DFT results

| compound | space group | system | functional | remark | result | experimental value |
|---|---|---|---|---|---|---|
| cesium manganese telluride (Cs2Mn3Te4) | Ibam, orthorhombic | neutral vacant Cs site, 36-atom supercell | optPBE-vdW | not the ground state | net spin moment of the cell 59 μB; largest spin moment on one atom 4.248 μB | - |
| ScTe | P63/mmc | - | r²SCAN | - | lattice constant a 4.131 Å; lattice constant c 13.75 Å; density 5.640 g/cm³; mean distance to the nearest neighbour 2.919 Å; shortest distance between two atoms 2.898 Å | a = 4.097, c = 13.602 Å (293 K, diffraction); ScTe (hexagonal, P63/mmc): density 5.65 g/cm³ (298 K) |
| AgSn2Bi intermetallic | P21/m, monoclinic | (001) face, 11.1 Å slab | PBEsol | - | work function 4.11 eV | - |
| TlSe-type InGaTe2 | - | In-site Sn, 1/8 substitution | r²SCAN | doubtful: the cell's symmetry or starting geometry may have kept it from a lower structure | substitution energy 0.90 eV | - |
| Rh3S8 | R-3 | Br substituting for S (4-fold site), 1 in 24 | LAK | doubtful: it includes the strain energy of another functional's geometry | substitution energy 1.03 eV | - |
| α-B | R-3m | - | HLE17 | - | computed widest gap near the Fermi level 1.828 eV; computed gap between filled and empty levels 1.828 eV | B (phase not stated): band gap 1.6 eV (298 K, indirect) |
| La2Rh3Zn intermetallic | P63/mmc, hexagonal | (10-10) face, 9.6 Å slab | PBEsol | - | work function 2.96 eV | - |
| magnesium copper arsenide (MgCuAs) | P3m1, trigonal | (11-20) face, 8.2 Å slab | r2SCAN+D3(BJ) | - | ionization potential 4.07 eV | - |
| TaNiGa intermetallic | P-6m2, hexagonal | - | PET-OMat-S (machine-learned potential) | - | elastic constant C44 80.35 GPa; Poisson's ratio (Hill average) 0.291; longitudinal speed of sound in a polycrystal 4.939 km/s; transverse speed of sound in a polycrystal 2.680 km/s; elastic Debye temperature 366.0 K | - |
| lithium thallium chloride (Li2TlCl3) | Immm, orthorhombic | - | vdW-DF-C09 | - | hole mass (harmonic mean over directions) 0.785 m_e; shear modulus (Hill average) 14.48 GPa; Young's modulus (Hill average) 37.23 GPa; Poisson's ratio (Hill average) 0.286; longitudinal speed of sound in a polycrystal 3.455 km/s | - |
| SnAt2 | - | Sn-site In in a sheet, 1/12 substitution | SOGGA | - | ionization potential 4.83 eV | - |
| TaPt5 intermetallic | C2/m, monoclinic | - | HSE06 | doubtful: it includes the strain energy of another functional's geometry | formation energy -0.66 eV/atom | - |